DFT results

Formula	Symmetry	Case	Functional	Remark	Result	measured
monoclinic ordered Si<sub>0.5</sub>Ge<sub>2.5</sub>C<sub>2</sub>	Cm	-	MS2	doubtful: it includes the strain energy of another functional's geometry	energy of mixing from Ge3C2 and Si3C2 in the Imm2 structure -25.95 meV/atom	-
Ti7Mn2	C2/m	-	DFT-PBEsol	-	formation energy -0.15 eV/atom	-
tetragonal CoRh<sub>5</sub>La<sub>8</sub>	I-4	Pd<sub>Rh</sub> (site 1 of 2), 1 in 10	optB88-vdW	-	density of states within about 0.4 eV of the Fermi level 0.586 states/eV per atom	-
BaCaCdPAs	Cmc21	(100) surface, 8.7 Å film	HSE12s	doubtful: it includes the strain energy of another functional's geometry	surface energy 0.86 J/m2	-
fluorite-type platinum dialuminide	-	Co<sub>Pt</sub>, 1 in 8	DFT (r2SCAN)	-	lattice constant a 5.866 Å; mean distance from the doped site to its 8 nearest neighbours 2.428 Å; change in volume per atom -1.757 %	-
cubic Rh<sub>3</sub>CaO<sub>4</sub>	Pm-3n	neutral V<sub>O</sub>, 32-atom cell	hybrid DFT (HSE06)	doubtful: the average over energy may be far from the value at the Fermi level itself, and can even change the other way	density of states within about 0.4 eV of the Fermi level 0.451 states/eV per atom	-
SrMgAg	-	(100) film, about 8 Å thick (on the ordered crystal's own axes), with Cu for the outermost Ag	DFT (LDA)	doubtful	density of states within about 0.2 eV of the Fermi level 0.572 states/eV per atom	-
orthorhombic BiCd<sub>2</sub>AsO<sub>6</sub>	Cmc2<sub>1</sub>	neutral V<sub>O</sub> (site 2 of 4), 40-atom cell, from the pure elements	DFT-PBEsol	-	formation energy 2.00 eV	-
tetragonal Cs<sub>2</sub>GeF<sub>2</sub>Cl<sub>4</sub>	I4/mmm	(100)-oriented surface, 14.0 Å film	optPBE-vdW	-	electron affinity 3.75 eV	-
galena (PbS)	Fm-3m	As substituting for Pb, 1 in 16	DFT-PBEsol	-	substitution energy 1.76 eV	-
monoclinic InBa<sub>2</sub>Te<sub>4</sub>	P2<sub>1</sub>/m	(100)-oriented surface, 7.8 Å film	SCAN+rVV10	doubtful: it includes the strain energy of another functional's geometry	surface energy 0.47 J/m2	-
monoclinic Ir<sub>3</sub>Ba<sub>2</sub>O<sub>8</sub>	C2/m	-	MACE-MPA-0 (machine-learned potential)	-	lowest optical phonon at the zone centre (negative if imaginary) 77.36 cm⁻¹	-
trigonal ordered PdTeSe<sub>0.5</sub>S<sub>0.5</sub>	P3m1	-	DFT (r2SCAN)	doubtful: it includes the strain energy of another functional's geometry	formation energy -0.30 eV/atom	-
rhombohedral zinc hexafluorostannate (ZnSnF<sub>6</sub>)	R-3	(10-10)-oriented surface, 6.0 Å film	DFT-PBEsol	-	electron affinity 6.14 eV	-
rhombohedral Mn<sub>3</sub>Ge<sub>2</sub>	R-3m	-	DFT-PBEsol	-	density of states within about 0.2 eV of the Fermi level 0.952 states/eV per atom; spin polarisation near the Fermi level 69.86 %; shear modulus (Hill average) 71.99 GPa; Young's modulus (Hill average) 190.5 GPa; elastic constant C11 296.3 GPa; elastic constant C12 176.4 GPa	-
tetragonal AlMoV<sub>2</sub>	P4<sub>2</sub>/mmc	-	DFT (r2SCAN)	-	density of states within about 0.4 eV of the Fermi level 1.137 states/eV per atom	-
InGeS<sub>3</sub>	-	2D sheet	DFT (LDA)	-	ionization potential 6.40 eV	-
ScRuSi	P-62m	(10-10) surface, 17.8 Å film	hybrid DFT (HSE06)	-	computed band gap 0.00 eV	bulk ScRuSi (Pnma): band gap 0 eV (a metal, no gap)
hexagonal Co<sub>4</sub>Rh	P-6m2	Ru<sub>Rh</sub>, 16.7% Ru	DFT (r2SCAN)	-	lattice constant a 2.556 Å; lattice constant c 20.32 Å; mean distance from the doped site to its 12 nearest neighbours 2.577 Å; change in volume per atom -0.068 %	-
Mg4In5Ga	P-1	(001) surface, 13.5 Å film	DFT-PBEsol	-	work function 3.86 eV	-
tetragonal AlTlPo<sub>2</sub>	I4/mcm	(101)-oriented surface, 10.7 Å film	mTASK	-	computed band gap 1.83 eV	-
tetragonal In<sub>2</sub>Ni<sub>8</sub>P	P4/mmm	Se<sub>P</sub>, 1 in 4	PET-OMAD-S (machine-learned potential)	-	substitution energy 1.70 eV	-
cubic PoSe<sub>3</sub>	Im-3m	(001)-oriented surface, 14.7 Å film	DFT-PBEsol	-	surface energy 0.25 J/m2	-
K5HBr4	I4/mmm	-	DFT-PBEsol	-	lowest optical phonon at the zone centre (negative if imaginary) -48.54 cm⁻¹; mean electronic relative permittivity 2.652; long-wavelength refractive index (mean over directions) 1.629; birefringence (extraordinary less ordinary index) -0.005	-
trigonal CrZr<sub>3</sub>Hf<sub>2</sub>N<sub>6</sub>	P-3m1	-	DFT-PBEsol	-	lattice constant a 3.180 Å; lattice constant c 15.18 Å	-
Ti3Pd4In2	P-3m1	(10-10) surface, 7.7 Å film	LDA+SOC	-	density of states within about 0.2 eV of the Fermi level 0.962 states/eV per atom; largest spin moment on one atom 0.484 μB; largest orbital moment on one atom, in size 0.009 μB	-
beta-copper(I) iodide	P-3m1	S<sub>I</sub>, 1 in 18	DFT (LDA)	doubtful: the moment doesn't fit the electron count, so bands are partly filled on this k-mesh	net spin moment of the cell 0.813 μB; largest spin moment on one atom 0.148 μB	-
cubic PtMoHf<sub>2</sub>	Fm-3m	-	DFT (LDA)	-	density of states within about 0.4 eV of the Fermi level 0.429 states/eV per atom	-
SrPt2SnAs	P21/m	-	DFT-PBEsol	-	density of states within about 0.2 eV of the Fermi level 0.459 states/eV per atom	-
tetragonal YSr<sub>4</sub>Te<sub>5</sub>	I4/m	neutral Y<sub>Te</sub> (next to 4 Sr and 2 Y), 30-atom cell, from the pure elements	WC	doubtful: it includes the strain energy of another functional's geometry	formation energy 6.98 eV	-
cubic Zn<sub>2</sub>Ti<sub>3</sub>O	P4<sub>1</sub>32	(001)-oriented surface, 8.4 Å film	HISS	-	work function 3.73 eV	-
orthorhombic ordered Ga<sub>0.4</sub>Al<sub>0.6</sub>As<sub>0.8</sub>Sb<sub>0.2</sub>	Imm2	-	DFT (r2SCAN)	-	computed band gap 1.18 eV	-